First-principles data

| formula | space group | case | method | remark | result | experimental value |
|---|---|---|---|---|---|---|
| zinc-blende ZnSe | - | (001) in-plane biaxial strain of +1.6% | Stillinger-Weber (force field) | without LO-TO splitting | top zone-centre optical mode 335 cm⁻¹ | unstrained ZnSe (zinc blende, F-43m): highest zone-centre phonon 205 cm⁻¹ (powder, 300 K, Raman scattering) |
| NaNCO | R3m, rhombohedral | (0001) in-plane biaxial strain of +1% | r2SCAN | - | harmonic mean of the directional hole effective masses 2.367 mₑ; energy difference ΔE with respect to the unstrained lattice 0.228 meV atom⁻¹; average in-plane stress (tensile positive) 0.461 GPa | - |
| NaCl-type LaP | - | - | PBEsol | - | cell volume per atom 27 A^3/atom | volume 27.34 Å³/atom (diffraction) |
| barium calcium nitride (Ba2CaN2) | I4/mmm, tetragonal | - | PBE+D4 | doubtful | density of states within about 0.2 eV of the Fermi energy 0.760 states/eV per atom | - |
| B2 WMo | Pm-3m | - | r2SCAN | - | electron-phonon resistivity at 300 K 6 μΩ cm | - |
| AlB2-type YB2 | - | (10-10) in-plane biaxial strain of +0.75% | WC | - | cell volume per atom 12 A^3/atom | unstrained YB2 (P6/mmm): volume 12.12 Å³/atom (diffraction) |
| zinc-blende CdS | - | (001) in-plane biaxial strain of -1.2% | PBEsol | without LO-TO splitting | top zone-centre optical mode 242 cm⁻¹ | CdS (F-43m): highest zone-centre phonon 246 cm⁻¹ (film, 4.1 nm, 100 K, in situ resonant Raman) |
| WRu2Al intermetallic | Fm-3m, cubic | - | r2SCAN+SOC | - | cell volume per atom 14 A^3/atom | - |